SrCaVO4 in #129
functional: r2SCAN+U
calculated least direct gap: 0.99 eV

BaPb2O3 in Cm
functional: r2SCAN+rVV10
calculated band gap: 1.63 eV

RbBi2CuTe4 in #63
functional: r2SCAN+rVV10
net moment: 0.00 μB/atom

3C-SiC in F-43m
functional: r²SCAN
volume: 10.3 Å³/atom
experimental value: volume 10.35 Å³/atom (diffraction)

La2Co4Ge3Sb in P4mm
functional: r²SCAN
energy of formation: -0.52 eV/atom

Li4Cu2S3 in #13, without spin polarization
functional: r²SCAN
density: 2.72 g/cm³
cohesive energy: 3.54 eV/atom

CoSnF6 in R-3
functional: r²SCAN
energy of formation: -2.55 eV/atom

CoZn in #123
functional: r²SCAN
largest atomic moment: 1.49 μB
magnetisation: 0.67 T
size of the spin polarisation at Fermi level: 1 %
lead of parallel spins over the best other order: 27 meV per magnetic atom

MnRhIr in #123
functional: r²SCAN
energy of formation: -0.30 eV/atom

Ra2BaCl6 in #164
functional: HSE
calculated least direct gap: 6.70 eV

Na2Li3(N3)5 in C2/m
functional: HSE
calculated least direct gap: 5.18 eV

Ti2Co3Al in #194
functional: r²SCAN
density: 6.45 g/cm³
energy above competing phases: 222 meV/atom
cohesive energy: 4.83 eV/atom
states at Fermi level: 1.23 per eV per atom

CsScSn2S6 in #12
functional: GGA-PBE
energy of formation: -0.98 eV/atom

CsTl2VO4 in #11
functional: r2SCAN+rVV10
bulk modulus: 23 GPa

ZnBe4O5 in #82
functional: r²SCAN
bulk modulus: 206 GPa

RbBi2F7 in #35
functional: HSE06 with spin-orbit coupling
excess of the least direct gap over the band gap by HSE06 with spin-orbit coupling: 0.09 eV
narrowing of HSE06's band gap by spin-orbit coupling: 0.61 eV